{"compound": "ilmenite TiMgO3", "method": "PET-OMat (a learned potential that was trained on PBE), at its own relaxed structure and not DFT's", "mean atomic volume [Å^3/atom]": 10.6, "lab value": "volume = 10.26 Å³/atom (diffraction)"}